Simulation summary

| Compound | Space group | measured | Functional | K_0 [GPa] |
|---|---|---|---|---|
| Sc3Re2Si3 | Cmcm | - | r²SCAN | 122 |
| HfAs2 | Pnma, orthorhombic | - | r²SCAN | 121 |
| CuGe7V16O48 | P-1, triclinic | - | r2SCAN+U | 138 |
| TaC | P63/mmc, hexagonal | TaC (Fm-3m): bulk modulus 344 GPa (room-temperature experiment of Brown et al. 1966) | r²SCAN | 338 |
| Rh2Pd2Be3 | I4mm | - | LDA | 229 |
| Al4Ge3Sb4SiO24 | Pmm2, orthorhombic | - | r2SCAN+rVV10 | 242 |
| Mo4Cu2O13 | P-1, triclinic | - | r²SCAN | 34 |
| Ta7C6 | I4/mmm, tetragonal | - | r²SCAN | 317 |
| ordered Cs0.5Li0.5Sn | P63/mmc, hexagonal | - | r2SCAN+rVV10 | 14 |
| Pt8Na | P-3m1, trigonal | - | r²SCAN | 229 |
| Ga8BeMg3Te16 | P-4, tetragonal | - | r²SCAN | 32 |
| CoFe5HfSc2 | P-3m1, trigonal | - | r²SCAN | 134 |
| W3C15As2O15 | P-1, triclinic | - | r2SCAN+rVV10 | 11 |
| MnZrGe | P-62m, hexagonal | - | r²SCAN | 120 |
| NiYSi | Pnma, orthorhombic | - | r²SCAN | 116 |
| CuMn2Te6 | Pbca | - | r²SCAN | 45 |
| Pd2Ir5 | R-3m, rhombohedral | - | r²SCAN | 309 |
| KCsO | P213, cubic | - | r2SCAN+rVV10 | 23 |
| Na2Si2O5 | Pbcm, orthorhombic | - | r²SCAN | 59 |
| Pd2Rh4Ru | R-3m, rhombohedral | - | GGA-PBEsol | 272 |
| NdHTe | P4/nmm, tetragonal | - | r2SCAN+rVV10 | 66 |
| 3R graphite (C) | - | C (diamond): bulk modulus 443 GPa (isothermal) | r2SCAN+D4 | 160 |
| MoW2Sc | P4/nmm, tetragonal | - | GGA-PBEsol | 155 |
| Ta3CsTeSe2S3 | Amm2, orthorhombic | - | r²SCAN | 36 |